First-principles data

1. Cd3Al2GaBi3Te3 (space group Cm): SevenNet-l3i5 (machine-learned potential) polycrystalline shear wave velocity 1.378 km s⁻¹, Debye temperature ΘD from the average sound velocity 141.2 K
2. AgSnBi (100) (space group I4mm), t_film = 8.4 Å: HISS (remark: doubtful) density of states within about 0.2 eV of the Fermi energy 0.375 states/eV per atom
3. SrCa₂Au₃ (space group P4/mmm): PET-MAD-S 1.6 (machine-learned potential) formation enthalpy -0.8 eV per atom
4. Ca₂RhN₂ (space group I4/mmm), neutral Ca_Rh defect, supercell size: 25 atoms: PBEsol+DMFT largest local d moment surviving at long times in the paramagnet 0.298 μ_B, largest instantaneous d-electron local moment 1.266 μ_B
5. MgLaSn (100) (space group I4/mmm), t_film = 9.1 Å: HISS density of states within about 0.2 eV of the Fermi energy 0.523 states/eV per atom
6. NbSeI (space group F-43m), (110) surface, 9.4 Å film: DFT (PBEsol) E_vac − EF 4.8 eV
7. Mo₂As₃ (space group C2/m): HSE06 hybrid DFT density of states within about 0.4 eV of the Fermi energy 0.258 states/eV per atom
8. Rh₂Co₃ (10-11) (space group R-3m), t_film = 8.9 Å: DFT (PBEsol) density of states within about 0.2 eV of the Fermi energy 1.387 states/eV per atom, near-EF spin polarization -29.10 %, max. atomic spin moment ms 1.909 μ_B
9. NaMgCuF₆ (11-20) (space group P312), t_film = 7.7 Å: r2SCAN meta-GGA (remark: doubtful: the run may have ended in a false, metastable or unconverged electronic or spin state) max. atomic spin moment ms 1.223 μ_B
10. MgHg₄SeTe₄ (010) (space group Imm2), t_film = 9.1 Å: r2SCAN meta-GGA mean nearest-neighbor separation 2.714 Å, geometric slab thickness excluding atomic radii 7.970 Å, shortest interatomic contact 2.530 Å
11. ordered Mg₀.₅Zn₀.₅O (100) (space group Pna2₁), t_film = 11.3 Å: r2SCAN meta-GGA surface energy 1.3 J m⁻²
12. LaYAg₂ (110) (space group Fm-3m), t_film = 5.2 Å: HSE06 hybrid DFT (remark: doubtful: it includes the strain energy of another functional's geometry) surface energy 0.9 J m⁻²
13. CaTi₂O₄ (space group Cmcm): DFT (PBEsol) volume 10 Å³ per atom [experiment: volume = 10.87 Å³/atom (diffraction)]
14. LaRhPF (100) (space group P4/nmm), t_film = 9.7 Å: HSE06 hybrid DFT (remark: doubtful: it includes the strain energy of another functional's geometry) surface energy 1.0 J m⁻²
15. ordered Hg₀.₆Zn₀.₄Te (11-20) (space group R3m), t_film = 6.7 Å: HISS calculated direct band gap 2.008 eV
16. CoNi₃Cu₂ (110) (space group P4mm), t_film = 3.5 Å: GAM (remark: doubtful: it includes the strain energy of another functional's geometry) surface energy 2.0 J m⁻²
17. AlVO₃ (space group C2/m): AM05 (remark: doubtful: it includes the strain energy of another functional's geometry) mixing energy relative to Al₂O₃ and V₂O₃ in the C2/m structure 73.93 meV/atom
18. Sc₆GeTe₅ (space group C2/m): HSE06 hybrid DFT density of states within about 0.4 eV of the Fermi energy 0.443 states/eV per atom
19. ZrVAt₆ (space group P-31m): r²SCAN+D3(BJ) unit-cell edge length a 7.395 Å, cell parameter along the c axis 6.876 Å
20. SrPdAuSn₂ (100) (space group P4/nmm), t_film = 4.7 Å: r²SCAN+SOC E_vac − EF 3.6 eV
21. V₂WTa₂C₅ (space group R3m), neutral W_Ta defect (site 1 of 2), 40-site supercell, all Δμ = 0 relative to the elemental phases: SOGGA (remark: doubtful: it includes the strain energy of another functional's geometry) defect formation enthalpy ΔHf 1.5 eV
22. SrRh₆GeAs₃ (space group P-6m2): PBEsol+DMFT largest local d moment surviving at long times in the paramagnet 0.063 μ_B, largest instantaneous d-electron local moment 1.206 μ_B
23. RbCeSe₂ (space group R-3m): WC max. atomic spin moment ms 0.955 μ_B
24. ordered Mg₀.₂₅Cd₀.₇₅Se (space group P-43m), Bi_Se defect, 1 of 16 replaced: HSE06 hybrid DFT (remark: doubtful: it includes the strain energy of another functional's geometry) substitutional energy 3.4 eV